tetragonal AlNbSc2C [P4/mmm]
functional: DFT-PBEsol
remark: without LO-TO splitting
top zone-centre optical mode: 647 1/cm

hexagonal MoMgN2 [P63/mmc], -1.5% biaxial strain in the (10-10) plane
functional: DFT-PBEsol
energy relative to the unstrained structure: 8.546 meV atom⁻¹
⟨σ∥⟩ (tension positive): -9.296 GPa

cubic PtRhGe [F-43m]
functional: optB86b-vdW
N(E) within ~0.2 eV of EF: 0.370 states/eV per atom
mean Fermi velocity ⟨vF⟩: 7.943 10⁵ m/s

monoclinic Cu2ThSr2S5 [C2/m]
functional: DFT-HSE06
lowest ω_opt(Γ) (< 0 if imaginary): 48.25 1/cm

monoclinic NiCu2SiSe2Te2 [C2]
functional: DFT (LDA)
N(E) within ~0.2 eV of EF: 0.707 states/eV per atom

tetragonal ZnAgAu2Ti2Mg2 [P-4m2]
functional: DFT-HSE06
average volume per atom: 16.9 Å³/atom

cubic Nb3Ti [Fm-3m]
functional: DFT-HSE06
computed band gap Eg: 0.00 eV

tetragonal CdMgGe2P4 [I-4]
functional: DFT-r2SCAN
average volume per atom: 22.2 Å³/atom

tetragonal Rh2LaB2O [I4/mmm]
functional: DFT-HSE06
average volume per atom: 12.5 Å³/atom

rhombohedral In3RuMg2 [R-3m]
functional: OFR2
computed band gap Eg: 0.00 eV

tetragonal AuK5O2S [P4/mmm]
functional: SCAN+rVV10
ΔEf: -1.26 eV per atom

Cs2TeSOF4 [Cm]
functional: DFT-PBEsol
ΔEf: -1.88 eV per atom

Mg4ZnSn [P4/mmm]
functional: DFT-r2SCAN
300 K lattice-scattering resistivity in the basal plane: 9.888 μΩ cm
ρph(300 K) along c: 12.15 μΩ cm
electron-phonon coupling strength λ: 0.264
300 K electron mean free path: 17.08 nm

hexagonal LiIO3, +1.6% biaxial strain in the (0001) plane
functional: SCAN+rVV10
remark: doubtful: the cell isn't fully relaxed
average volume per atom: 13.0 Å³/atom
lab value: unstrained LiIO3 (P63): volume = 13.44 Å³/atom (diffraction)

cubic Li4Cl3Br [Pm-3m], -1.2% biaxial strain in the (001) plane
functional: PET-OMat-S (machine-learned potential)
lowest ω_opt(Γ) (< 0 if imaginary): 59.65 1/cm

trigonal ZrLiRbF6 [P312]
functional: DFT-HSE06
remark: doubtful
hole eff. mass (directional harmonic avg.): 6.378 m_e

rhombohedral Al6Si5 [R-3c]
functional: DFT-PBEsol
conduction-band effective mass: 0.25 m_e

tetragonal Zn2AuRh3 [P4/mmm]
functional: DFT-HSE06
computed band gap Eg: 0.00 eV

rhombohedral Ba2STe [R3m]
functional: DFT-PBEsol
computed Eg^dir: 2.421 eV

sphalerite-type CdTe
functional: PET-MAD-S 1.6+D3(BJ) (machine-learned potential)
average volume per atom: 34.5 Å³/atom
lab value: volume = 34.01 Å³/atom (diffraction)

tetragonal AuRhHf4 [P4/mmm]
functional: DFT (LDA)
ΔEf: -0.55 eV per atom

tetragonal Ga2AgZr [P4/mmm]
functional: DFT-r2SCAN
ΔEf: -0.42 eV per atom

hexagonal PdSrP [P63/mmc]
functional: HISS+SOC
N(E) within ~0.2 eV of EF: 0.217 states/eV per atom

orthorhombic Hg2BeTeSe2 [Cmc21]
functional: DFT-PBEsol
conduction-band effective mass: 0.05 m_e

hexagonal Ga2Au3Ba [P6/mmm], on the lattice of BaPd3Ga2
functional: DFT-r2SCAN
electrical resistivity at 300 K: 35.5 μΩ cm

ZrTiNi4Si4 [Cmmm]
functional: MACE-MPA-0 (machine-learned potential)
average volume per atom: 13.4 Å³/atom

AuCu3Hg4 [P4/mmm]
functional: DFT-r2SCAN
remark: without LO-TO splitting
top zone-centre optical mode: 142 1/cm

Ag2InGaS4 [I-4]
functional: WC
computed band gap Eg: 0.60 eV

hexagonal Pt3BaB2 [P6/mmm], on the lattice of BaRh3B2
functional: DFT-HSE06
N(E) within ~0.2 eV of EF: 0.432 states/eV per atom

monoclinic WO3 [P21/c]
functional: DFT-HSE06
remark: doubtful: the cells may differ in a second way, such as a distortion that only some of them made, so their differences needn't come from the stated change
computed Eg^dir: 2.855 eV
lab value: smallest direct gap = 3.5 eV (direct optical gap, photoelectrochemical)

rhombohedral YLi2RbCl6 [R-3]
functional: DFT-PBEsol
static k value: 7.2

trigonal CdPb5Se3Te3 [P3m1]
functional: PBEsol0
lowest ω_opt(Γ) (< 0 if imaginary): 27.72 1/cm